First-principles data

When KCr2O2N (R-3m, No. 166) is calculated with r2SCAN, the net magnetization is 0.00 μ_B/atom.
When BaHgO2 (P6_3/mmc, No. 194) is calculated with HSE06, the theoretical smallest direct gap is 4.25 eV.
We ran PBE on Mn2VGa (Fm-3m) and found that its atomic volume is 12.3 Å^3/atom. In experiments on it, the volume is 14.15 Å³/atom (diffraction).
When TaSe2 (Pnnm) is calculated with PBE, the atomic volume is 22.6 Å^3/atom. When TaSe2 (P63/mmc) is measured, the volume is 21.58 Å³/atom (diffraction).
When Li3Hg (Pm-3m) is calculated with r2SCAN, the formation energy from the elements is -0.26 eV atom⁻¹.
We ran G0W0@r²SCAN on KSrCl3 (R-3, No. 148) and found that its minimum direct band gap E_g (G0W0 on r2SCAN) is 8.65 eV and its ΔE_g (direct minus fundamental, G0W0 from r²SCAN) is 0.00 eV.
We ran PBE on SrMgSn (Pnma, No. 62) and found that its atomic volume is 30.0 Å^3/atom. Experiment gives SrMgSn (Pnma) a volume of 29.35 Å³/atom (diffraction).
When CsFeF3 (P4/mmm, No. 123) is calculated with r2SCAN, the spin polarisation of the current along its most favourable direction is 0.0 %, the maximum altermagnetic splitting ΔE_max is 0.00 eV and the average altermagnetic spin splitting is 0.000 eV.
We ran r²SCAN+D4 on Ge2Sb2Te4Se (P3m1, No. 156) and found that its area-normalized exfoliation energy is 16.9 meV Å⁻².
When Na5RhO4 (C2/m, No. 12) is calculated with r2SCAN, the formation energy from the elements is -1.33 eV atom⁻¹.
When Cs2TlGaF6 (Fm-3m) is calculated with PBE, the D_calc is 5.33 g/cm^3, the formation energy with respect to competing phases is -28 meV per atom and the cohesive energy per atom is 3.89 eV atom⁻¹.
We ran r²SCAN+U+rVV10 on titanium(III) chloride (C2/c, No. 15) and found that its net magnetization is 0.25 μ_B/atom.
When NaNi2O4 (P2/m, No. 10) is calculated with PBEsol+DMFT at 600 K, paramagnetic, the DMFT quasiparticle mass enhancement m*/m_b is 3.4, the γ_DMFT per f.u. is 36.0 mJ/(mol K²), the maximum DMFT instantaneous local moment √⟨m_z²⟩ is 1.37 Bohr magnetons, the maximum single-axis long-lived local moment of the paramagnetic phase from DMFT is 1.0 Bohr magnetons and the theoretical paramagnetic-phase band gap from dynamical mean-field theory is 0.0 eV.
We ran r2SCAN on Ca3Ni7B2 (R-3m, No. 166) and found that its net magnetization is 0.00 μ_B/atom.
When La4Cd2As5 (P-3m1, No. 164) is calculated with r2SCAN, the formation energy from the elements is -1.37 eV atom⁻¹.
When CaBeSiO4 (P2_1/c, No. 14) is calculated with r2SCAN, the net magnetization is 0.00 μ_B/atom.
When Ra2CuTeO6 (I4/mmm, No. 139) is calculated with r2SCAN, the largest atom-resolved magnetic moment is 0.64 Bohr magnetons, the magnetization is 0.00 T and the energy change from FM to the most stable non-FM ordering is -35 meV per magnetic atom.
When NaCo4Se4 (Pmm2, No. 25) is calculated with r2SCAN, the atomic volume is 22.3 Å^3/atom.
We ran PBE on PbTaO3 (Fd-3m) and found that its atomic volume is 15.3 Å^3/atom.
We ran r2SCAN on LiCu3Ru2O6 (C2/m) and found that its largest atom-resolved magnetic moment is 1.13 Bohr magnetons, its magnetization is 0.00 T and its energy change from FM to the most stable non-FM ordering is -3 meV per magnetic atom.
We ran PBE on beta-GaS (P63/mmc) and found that its theoretical energy gap is 2.02 eV. In experiments on it, the band gap is 2.52 eV (layered hexagonal, photoconductivity spectroscopy).
When Ca2LuRuO6 (P4_2/n, No. 86) (transition: Néel) is calculated with r²SCAN fit to orders, the Weiss temperature θ from a fit to spin-configuration energies is -214 K.
When UB8 (R-3m, No. 166) is calculated with PBE, the atomic volume is 8.0 Å^3/atom.
When Sn(TeO3)2 (P-3, No. 147) is calculated with PBE, the atomic volume is 20.3 Å^3/atom.
When manganic phosphate (C2/c, No. 15) is calculated with r²SCAN+U+rVV10, the formation energy from the elements is -2.28 eV atom⁻¹.
We ran r2SCAN on LiBaBr3 (Cmcm, No. 63) (species: Br) and found that its energy required to release solid Br is 3.49 eV per Br atom and its relative mass loss Δm/m_0 for the first Br removal step is 20.8 %.
We ran r2SCAN on Ba2YF7 (P21) and found that its formation energy from the elements is -4.27 eV atom⁻¹.
We ran r2SCAN on Th3NbAlSn4 (Cmcm) and found that its formation energy from the elements is -0.48 eV atom⁻¹.
When AcCrO3 (Pm-3m, No. 221) is calculated with r²SCAN+U, the theoretical smallest direct gap is 2.94 eV.
We ran r²SCAN+U on SrMn3O4 (Pmmm, No. 47) and found that its atomic volume is 12.5 Å^3/atom.
When Zn3NiO4 (Pm-3m, No. 221) is calculated with r²SCAN+U, the D_calc is 6.89 g/cm^3 and the formation energy with respect to competing phases is 80 meV per atom.
When Na5Mn5P4N (Pmmn, No. 59) is calculated with r2SCAN, the net magnetization is 0.00 μ_B/atom.